We ran r2SCAN+rVV10 on tetragonal BiInO2Te [I4mm, No. 107] and found that its density of electronic states g(E) within roughly 0.2 eV on either side of the Fermi level is 0.185 states/eV per atom.
We ran RPBE on tetragonal Ti3MoRuCo [P4mm, No. 99] and found that its density of electronic states g(E) within roughly 0.2 eV on either side of the Fermi level is 0.755 states/eV per atom, its electron spin polarization in an energy window around E_F is -3.78 % and its highest spin magnetic moment among all atomic sites is 0.618 Bohr magnetons.
When rutile NbO2 [P42/mnm, No. 136] is calculated with GGA-PBE, the density of electronic states g(E) within roughly 0.2 eV on either side of the Fermi level is 0.530 states/eV per atom.
We ran optB88-vdW on rhombohedral Hf5C2N3 [R-3m, No. 166] (biaxially strained by +2.4% in the (0001) plane) and found that its density of electronic states g(E) within roughly 0.2 eV on either side of the Fermi level is 0.234 states/eV per atom.
When LiMoS2 [R-3m] is calculated with LAK, the density of electronic states g(E) within roughly 0.2 eV on either side of the Fermi level is 0.558 states/eV per atom and the mean carrier speed at the Fermi energy is 4.043 10⁵ m/s.
We ran GGA-PBE on hexagonal CsLaZr2Se6 [P-6m2, No. 187] and found that its density of electronic states g(E) within roughly 0.2 eV on either side of the Fermi level is 0.282 states/eV per atom.
We ran r2SCAN meta-GGA on tetragonal LaIrGe [I41md, No. 109] (+1.6% uniaxial deformation along [001], cell otherwise fixed) and found that its density of electronic states g(E) within roughly 0.2 eV on either side of the Fermi level is 0.453 states/eV per atom, its E_strain is 3.748 meV per atom and its uniaxial normal stress (compression negative) is 3.106 GPa.
When WMo3N4 [Fmm2] (-1.6% uniaxial strain along [010]) is calculated with GGA-PBEsol, the density of electronic states g(E) within roughly 0.2 eV on either side of the Fermi level is 0.540 states/eV per atom, the E_strain is 4.625 meV per atom and the uniaxial normal stress (compression negative) is -9.358 GPa.
We ran r2SCAN meta-GGA on orthorhombic BaCuO2 [Cmcm, No. 63] and found that its density of electronic states g(E) within roughly 0.2 eV on either side of the Fermi level is 0.169 states/eV per atom.
We ran DFT-LDA on trigonal TaHf2S4Se2 [P-3m1, No. 164] and found that its density of electronic states g(E) within roughly 0.2 eV on either side of the Fermi level is 0.297 states/eV per atom.
We ran LAK on MnP-type PdSn (+2% equibiaxial strain in (100), other strain components zero) and found that its density of electronic states g(E) within roughly 0.2 eV on either side of the Fermi level is 0.244 states/eV per atom.
When B20 NiSi is calculated with GGA-PBE, the density of electronic states g(E) within roughly 0.2 eV on either side of the Fermi level is 0.340 states/eV per atom.
When monoclinic Ni3Al4 [C2/m, No. 12] (+0.5% [010] uniaxial strain) is calculated with GGA-PBEsol, the density of electronic states g(E) within roughly 0.2 eV on either side of the Fermi level is 0.498 states/eV per atom.
When Cu [Fm-3m] is calculated with r2SCAN meta-GGA, the density of electronic states g(E) within roughly 0.2 eV on either side of the Fermi level is 0.284 states/eV per atom, the mean carrier speed at the Fermi energy is 11.51 10⁵ m/s, the direction-averaged Drude plasma frequency is 9.292 eV and the ρ × λ (directional average) is 6.599 10⁻¹⁶ Ω m². In the lab, it shows a plasma energy of 9 eV (approximate, Drude plasma energy).
We ran GGA-PBEsol on orthorhombic Pd5PtGe3 [Amm2, No. 38] and found that its density of electronic states g(E) within roughly 0.2 eV on either side of the Fermi level is 0.238 states/eV per atom.
When MnSn2 [I4/mcm] is calculated with GGA-PBEsol, the density of electronic states g(E) within roughly 0.2 eV on either side of the Fermi level is 0.535 states/eV per atom, the electron spin polarization in an energy window around E_F is -33.33 % and the highest spin magnetic moment among all atomic sites is 2.216 Bohr magnetons. As measured, MnSn2 (I4/mcm) has an ordered moment of 2.33 μB (for Mn, neutron diffraction).
We ran GGA-PBEsol on low-temperature LaIr2Si2 and found that its density of electronic states g(E) within roughly 0.2 eV on either side of the Fermi level is 0.383 states/eV per atom, its direction-averaged Drude plasma frequency is 4.025 eV, its ħω_p,ab is 3.339 eV, its ω_p ∥ c is 5.129 eV, its ρ × λ (directional average) is 16.52 10⁻¹⁶ Ω m² and its product of resistivity and electron mean free path in the ab plane is 21.98 10⁻¹⁶ Ω m².
When cubic Fe [Im-3m, No. 229] is calculated with DFT-LDA, the density of electronic states g(E) within roughly 0.2 eV on either side of the Fermi level is 0.969 states/eV per atom, the mean carrier speed at the Fermi energy is 4.230 10⁵ m/s, the electron spin polarization in an energy window around E_F is 40.48 %, the modulus of rigidity (Hill average) is 116.8 GPa, the Young's modulus (Voigt–Reuss–Hill average) is 304.0 GPa and the elastic stiffness constant C11 is 365.4 GPa. In the lab, it shows a shear modulus of 82 GPa (α bcc), a Young's modulus of 211.4 GPa (293 K, soft iron) and a C11 of 230 GPa (bcc).
We ran r2SCAN meta-GGA on monoclinic AuCu3Sn4 [C2/m, No. 12] (biaxially strained by -0.8% in the (001) plane) and found that its density of electronic states g(E) within roughly 0.2 eV on either side of the Fermi level is 0.301 states/eV per atom, its E_strain is 1.217 meV per atom and its ⟨σ_∥⟩ (tension positive) is -1.260 GPa.
We ran DFT-LDA on Hg3S2Se [P-3m1] (remark: doubtful) and found that its density of electronic states g(E) within roughly 0.2 eV on either side of the Fermi level is 0.408 states/eV per atom.
When A-site-ordered BaLaMn2O6 (ferromagnetic) is calculated with revTPSS, the density of electronic states g(E) within roughly 0.2 eV on either side of the Fermi level is 0.109 states/eV per atom, the electron spin polarization in an energy window around E_F is 100 % and the highest spin magnetic moment among all atomic sites is 3.212 Bohr magnetons.
We ran r2SCAN meta-GGA on PtPd5 [Pmmm] and found that its density of electronic states g(E) within roughly 0.2 eV on either side of the Fermi level is 1.967 states/eV per atom.
When NiBNP [P-6m2] (+1.2% biaxial strain in the (0001) plane) is calculated with DFT-LDA, the density of electronic states g(E) within roughly 0.2 eV on either side of the Fermi level is 0.546 states/eV per atom, the E_strain is 6.914 meV per atom and the ⟨σ_∥⟩ (tension positive) is 7.145 GPa.
When NaCl-type MoN (fixed TiN cell) is calculated with GGA-PBEsol, the density of electronic states g(E) within roughly 0.2 eV on either side of the Fermi level is 0.723 states/eV per atom and the mean carrier speed at the Fermi energy is 6.894 10⁵ m/s.